Computed values

Measurements on bulk SiC (phase not stated) find a band gap of 2.86 eV (298 K, one of two polymorphs).
Task: estimate the HSE03 result for the (11-20) surface of SiC in P-6m2 (10.8 Å film).
Answer: calculated band gap 1.10 eV

Q: What does DFT-PBE give for a C$_{2}$HfSi(10$\bar{1}$0) slab in P6$_{3}$mc (d$_{slab}$ = 11.7 Å)?
A: The calculated band gap is 0.00 eV.

Q: What does HSE06+D3(BJ)-ATM give for ordered NbBr$_{1.5}$Cl$_{2.5}$ in P1?
A: The calculated band gap is 1.87 eV.

Q: What does DFT-PBEsol give for a (110)-oriented film of cobalt disilicide (ca. 10 Å thick)?
A: The calculated band gap is 0.00 eV.

In experiments on bulk Ba2N (R-3m), the band gap is 0 eV (metallic, no gap).
Q: What does DFT-PBEsol give for a dibarium nitride(11$\bar{2}$0) slab in R$\bar{3}$m (d$_{slab}$ = 5.9 Å)?
A: The calculated band gap is 0.00 eV.

Experiment gives bulk La2O6S (monoclinic, C2/c) a band gap of 5.3 eV.
Q: What does DFT-PBEsol give for a La$_{2}$O$_{6}$S(0 0 1) slab in C2/c (d$_{slab}$ = 15.9 Å)?
A: The calculated band gap is 3.94 eV.

Q: What does PBE0@PBE give for a (110)-oriented film of indium monoarsenide (ca. 13 Å thick)?
A: The calculated band gap is 1.47 eV.

Task: estimate the DFT-PBEsol result for a CdSeSnTe(11$\bar{2}$0) slab in R3m (d$_{slab}$ = 8.5 Å).
Answer: calculated band gap 0.60 eV

Q: What does HSE06@PBE give for AgAs$_{2}$LaZn in P3m1?
A: The calculated band gap is 0.67 eV.

Q: What does DFT-PBE give for GeO$_{8}$Si$_{2}$Sn in Pmmm?
A: The calculated band gap is 1.79 eV.

Experimentally, bulk BaFe2As2 (phase not stated) has a band gap of 0 eV (a metal, no gap).
Task: estimate the r2SCAN+rVV10 result for the (100) surface of tetragonal BaFe2As2 in I4/mmm (11.7 Å film) (remark: doubtful).
Answer: calculated band gap 0.00 eV

Task: estimate the DFT (LDA) result for ordered BaI$_{1.25}$Cl$_{0.75}$ in Pm.
Answer: calculated band gap 3.33 eV

Q: What does WC give for the (11-20) surface of Pb2SnS2Se in P3m1 (8.5 Å film)?
A: The calculated band gap is 1.01 eV.

As measured, BN (P-6m2) has an optical gap of 6.04 eV (deep-UV cryogenic micro-photoluminescence of the exciton).
Q: What does HSE06@PBE give for boron nitride in P$\bar{6}$m2?
A: The calculated band gap is 5.68 eV.

Task: estimate the HSE06@PBE result for Al$_{2}$As$_{3}$B in P3m1.
Answer: calculated band gap 1.14 eV

When MoSSe (Janus 1H monolayer, P3m1) is measured, the optical gap is 1.75 eV (monolayer, 77 K, photoluminescence).
Task: estimate the HSE06@PBE result for a freestanding sheet of 3R-MoSSe in R3m (2 monolayers).
Answer: calculated band gap 1.41 eV

Task: estimate the RPBE result for a BrCs$_{3}$I$_{2}$(1 1 0) slab in P4/mmm (d$_{slab}$ = 12.5 Å).
Answer: calculated band gap 3.79 eV

Task: estimate the DFT-PBEsol result for the (010) surface of Li3Ga2AlO6 in C2/m (13.0 Å film).
Answer: calculated band gap 2.77 eV

Task: estimate the vdW-DF-C09 result for HgNaSb$_{4}$Sc$_{3}$ in P$\bar{4}$3m.
Answer: calculated band gap 0.46 eV

Task: estimate the DFT-r2SCAN result for C14 Laves phase Cu$_{3}$Mg$_{2}$Si.
Answer: calculated band gap 0.00 eV

Task: estimate the DFT-HSE06 result for InN$_{5}$Sc$_{2}$Y$_{2}$ in C2/m.
Answer: calculated band gap 1.76 eV

When ZnO (phase not stated) is measured, the band gap is 3.37 eV (direct, bulk, approximate).
Task: estimate the GW (G0W0 from PBE) result for B1 zinc monoxide.
Answer: calculated band gap 2.40 eV

Task: estimate the DFT (LDA) result for AlMoTi$_{2}$ in Fm$\bar{3}$m.
Answer: calculated band gap 0.00 eV

Experimentally, PbF2 (Fm-3m) has a band gap of 5.0 eV (CaF2 type, approximate).
Q: What does HSE06@PBE give for cubic plumbous fluoride?
A: The calculated band gap is 5.66 eV.

Task: estimate the PBE+D3(BJ) result for NbSSe$_{3}$Te$_{4}$W$_{3}$ in Pm.
Answer: calculated band gap 0.00 eV

Q: What does rev-vdW-DF2 give for MnNiSe2 in R3m?
A: The calculated band gap is 0.00 eV.

Measurements on ZnSe (F-43m) find a band gap of 2.7 eV (bulk).
Q: What does HSE06@PBE give for zinc-blende ZnSe in F$\bar{4}$3m?
A: The calculated band gap is 2.12 eV.

When Ta2O5 (phase not stated) is measured, the band gap is 4.2 eV (300 K).
Task: estimate the DFT-PBE result for ditantalum pentoxide in Pbam.
Answer: calculated band gap 3.16 eV

Q: What does HSE06@PBE give for ordered Si$_{0.5}$Ge$_{2.5}$N$_{4}$ in I$\bar{4}$?
A: The calculated band gap is 3.74 eV.

When Cu2WS4 (I-42m) is measured, the optical gap is 2.1 eV (roughly, at an unstated temperature, by diffuse reflectance, on a powder).
Q: What does DFT-PBE give for a sheet of I-Cu2WS4 in I-42m (3 layers)?
A: The calculated band gap is 1.48 eV.

In experiments on bulk PbO (litharge (α, tetragonal), P4/nmm), the band gap is 1.9 eV.
Q: What does HSE06@PBE give for a freestanding sheet of plumbous oxide in Pmn2$_{1}$ (layer count 1)?
A: The calculated band gap is 3.16 eV.

Q: What does DFT-PBE give for a Mg$_{4}$S$_{2}$SeTe(11$\bar{2}$0) slab in P3m1 (d$_{slab}$ = 4.2 Å)?
A: The calculated band gap is 3.25 eV.